Q: What does DFT-r2SCAN give for Ti₂Al₂O₇ in C2/c, monoclinic (+0.75% uniaxial strain along [001])?
A: The cell parameter a is 6.751 Å, the b is 7.926 Å, the lattice parameter c is 10.34 Å, the mass per unit volume is 3.329 g/cm3, the mean nearest-neighbour distance is 1.788 Å and the smallest first-neighbour distance of oxygen is 1.757 Å.

Task: estimate the EAM (force field) result for Ag₃Ti in P4/nmm, tetragonal (remark: without LO-TO splitting).
Answer: top zone-centre optical mode 257 1/cm

Q: What does DFT (LDA) give for Al₄Fe₅Mn in P4/mmm, tetragonal (remark: doubtful: it includes the strain energy of another functional's geometry)?
A: The ΔH_f is -0.32 eV/atom.

Task: estimate the MACE-MPA-0 (machine-learned potential) result for Ga₂Sr in P6/mmm, hexagonal (+4.5% uniaxial strain along [1-100]).
Answer: V/N 26.8 Å3/atom

Task: estimate the DFT-HSE06 result for MgAl2O4 spinel in Fd-3m (-0.75% uniaxial strain along [111]) (remark: doubtful: the k-mesh, or the interpolation on it, may be too coarse).
Answer: strong-absorption edge at α = 10 × 10⁴ cm⁻¹ 7.535 eV

Q: What does PET-OMAD-S (machine-learned potential) give for Be₄KAs₃ in P4/mmm, tetragonal?
A: The V/N is 16.9 Å3/atom.

Task: estimate the GW (G₀W₀@r²SCAN) result for SnCaSrO₄ in Cmcm, orthorhombic.
Answer: computed minimum vertical band gap 4.926 eV

Task: estimate the DFT-HSE06 result for lithium niobite (NbLiO₂) (-1.2% uniaxial strain along [11-20]).
Answer: cell parameter a 2.888 Å, lattice parameter c 10.43 Å, mass per unit volume 5.859 g/cm3, mean nearest-neighbour distance 2.100 Å, smallest first-neighbour distance of oxygen 2.095 Å and largest O–ligand distance in the first coordination shell 2.127 Å
When unstrained NbLiO2 (hexagonal, P63/mmc) is measured, a = 2.906, c = 10.447 Å (X-ray powder diffraction).

Task: estimate the r²SCAN+SOC result for UAs in P6₃/mmc, hexagonal (started as NiAs type).
Answer: magnetization M 1.23 μ_B/atom

Task: estimate the rev-vdW-DF2 result for Cu₂RuO₅ in I4mm, tetragonal.
Answer: density of states within about 0.2 eV of the Fermi energy 0.243 states/eV per atom

Task: estimate the DFT-PBEsol result for ordered Zr₀.₅Ti₀.₅NiSi in P4̄m2, tetragonal (on the lattice of ZrTiPt2Si2).
Answer: hole effective mass (harmonic mean over directions) 0.815 m₀, Voigt–Reuss–Hill shear modulus 61.05 GPa, polycrystalline Young's modulus (Hill) 143.7 GPa, c11 160.1 GPa and c12 26.59 GPa

Task: estimate the DFT-PBEsol result for La3LuBiSb3 in Amm2 (-0.75% biaxial strain in the (001) plane).
Answer: density of states within about 0.2 eV of the Fermi energy 0.156 states/eV per atom, E_strained − E_unstrained 1.290 meV/atom and average of the two in-plane principal stresses (tension taken as positive) -0.820 GPa

Task: estimate the TM result for rutile-type IrO₂.
Answer: V/N 10.8 Å3/atom
In experiments on IrO2 (P42/mnm), the volume is 10.68 Å³/atom (diffraction).

Task: estimate the PET-OMat-S (machine-learned potential) result for Y4Sb3Bi in P2/c.
Answer: Voigt–Reuss–Hill shear modulus 29.73 GPa, polycrystalline Young's modulus (Hill) 75.70 GPa, maximum phonon frequency at Γ (simulation cell) 168.3 1/cm, ΔE relative to the I4/mmm configuration -1.516 meV/atom, ν (Hill average) 0.273 and longitudinal acoustic velocity (polycrystalline average) 3.871 km s⁻¹

Q: What does DFT-PBEsol give for Cu3AsS3Se in Ama2?
A: The density of states within about 0.4 eV of the Fermi energy is 0.325 states/eV per atom and the ΔE relative to the Cm configuration is 2.853 meV/atom.

Task: estimate the PET-MAD-S 1.6+D3(BJ) (machine-learned potential) result for H₃CdSCl₃ in Pm, monoclinic (remark: without LO-TO splitting).
Answer: top zone-centre optical mode 2511 1/cm